{"compound": "rock-salt SrO", "system": "neutral V_Sr center, O-rich environment, 32 atoms per supercell", "method": "PBE", "E_f [eV]": 1.76}
{"compound": "ZnCd2Se2Te", "space_group": "P3m1", "system": "(11-20) surface plane, 4.4 Å thick", "method": "PBE", "specific surface energy [J/m²]": 0.20}
{"compound": "Cs2SnGeBr3Cl3", "space_group": "Pmmm", "method": "PBE+D3", "hole effective mass (harmonic mean over directions) [m0]": 0.073}
{"compound": "Ge4TeSe3", "space_group": "R3m", "method": "r²SCAN", "remark": "doubtful: it relaxed to a cell whose proportions differ from the given one's by over 8%", "K_0 [GPa]": 33, "measured": "Ge4TeSe3 (alloy, P63mc): bulk modulus = 20 GPa (synchrotron powder XRD in a diamond anvil cell)"}
{"compound": "Tl3AsSe3", "space_group": "R3m", "method": "WC", "mean atomic volume [Å³/atom]": 27.6, "measured": "volume = 28.50 Å³/atom (diffraction)"}
{"compound": "MgCd3Se2TeS", "space_group": "Pm", "method": "MACE-MPA-0+D3(BJ) (machine-learned potential)", "mean atomic volume [Å³/atom]": 28.9}
{"compound": "MgZnPI", "space_group": "P3m1", "system": "(11-20) surface plane, 8.5 Å thick", "method": "r²SCAN", "IP [eV]": 5.78}
{"compound": "Sr2MnO4", "space_group": "I4/mmm", "system": "Fe substituting for Mn, 1 in 4", "method": "LDA", "remark": "doubtful: the moment doesn't fit the electron count, so bands are partly filled on this k-mesh", "net spin magnetisation per cell [μ_B]": 0.778, "maximum site-projected spin moment [μ_B]": 2.143}
{"compound": "Ni3Al4", "space_group": "C2/m", "method": "BLYP", "remark": "doubtful: it includes the strain energy of another functional's geometry", "ΔE_f [eV/atom]": -0.47}
{"compound": "beta-Si3N4", "system": "neutral Li_i center, N-rich environment, 28 atoms per supercell", "method": "MACE-MPA-0 (machine-learned potential)", "E_f [eV]": -0.91}
{"compound": "Ge2SiN4", "space_group": "P21/m", "method": "HSE06@PBE", "theoretical band-gap energy [eV]": 4.52}
{"compound": "CsCl-type CsI", "space_group": "Pm-3m", "system": "neutral I vacancy, 32-atom cell", "method": "PBE", "mean outward NN displacement Δr around the defect [Å]": 0.011, "greatest distance moved by any host atom [Å]": 0.034}
{"compound": "YAl5N6", "space_group": "C2/m", "method": "PBE", "a-axis length [Å]": 13.08, "b [Å]": 3.012, "c [Å]": 6.048, "density [g/cm³]": 4.411, "nearest-neighbor distance averaged over all atoms [Å]": 2.011, "average nearest-neighbor distance around Y (CN = 6) [Å]": 2.266}
{"compound": "InGa2Bi3", "space_group": "I-4m2", "system": "(100) surface plane, 9.3 Å thick", "method": "PBE", "nearest-neighbor distance averaged over all atoms [Å]": 2.814, "film thickness measured between the outermost atomic centers [Å]": 7.685, "minimum nearest-neighbour distance [Å]": 2.766}
{"compound": "BeCd4Se2Te3", "space_group": "Cm", "system": "(010) surface, 4.3 Å film", "method": "HSE06@PBE", "theoretical band-gap energy [eV]": 2.86}
{"compound": "Sb2SSeI2", "space_group": "Pmn21", "system": "neutral Li_i center, 24-atom host supercell, chemical potentials taken from the elemental phases", "method": "PBE+D3", "E_f [eV]": -0.94}
{"compound": "ScAlCTe", "space_group": "R3m", "method": "r2SCANh", "theoretical largest gap near E_F [eV]": 1.448, "theoretical HOMO-LUMO gap [eV]": 1.448}
{"compound": "HfSnS4", "space_group": "P21", "method": "PBEsol", "a-axis length [Å]": 6.265, "b [Å]": 6.056, "c [Å]": 6.756, "density [g/cm³]": 5.560, "nearest-neighbor distance averaged over all atoms [Å]": 2.491, "lattice angle β of the conventional cell [degrees]": 97.50}
{"compound": "Ba4Zr2HfTiO12", "space_group": "I4mm", "method": "r²SCAN", "density [g/cm³]": 6.708, "nearest-neighbor distance averaged over all atoms [Å]": 2.216, "a-axis length [Å]": 8.284, "c [Å]": 8.298, "average nearest-neighbor distance around Ti (CN = 5) [Å]": 2.001, "average nearest-neighbor distance around Hf (CN = 5) [Å]": 2.064}
{"compound": "SnGeSi", "space_group": "P3m1", "system": "(11-20) surface plane, film thickness: 8.3 Å, termination: H", "method": "vdW-DF-cx", "electron affinity χ [eV]": 3.36}
{"compound": "SnSSe", "system": "2D sheet", "method": "PBEsol", "conduction-band effective mass [m0]": 0.33}
{"compound": "NiZnAl2", "space_group": "P21/m", "method": "PBE", "a-axis length [Å]": 6.268, "b [Å]": 2.899, "c [Å]": 6.324, "density [g/cm³]": 5.157, "nearest-neighbor distance averaged over all atoms [Å]": 2.477, "lattice angle β of the conventional cell [degrees]": 93.91}
{"compound": "SiGe", "space_group": "Imm2", "system": "neutral V_Ge center, -1.2% biaxial strain in the (110) plane, 32-atom supercell", "method": "PBE", "mean outward NN displacement Δr around the defect [Å]": -0.285, "greatest distance moved by any host atom [Å]": 0.309}
{"compound": "zinc-blende GaSb", "system": "neutral V_Ga center, Ga-rich environment, 32 atoms per supercell", "method": "SevenNet-0+D3(BJ) (machine-learned potential)", "E_f [eV]": 1.07}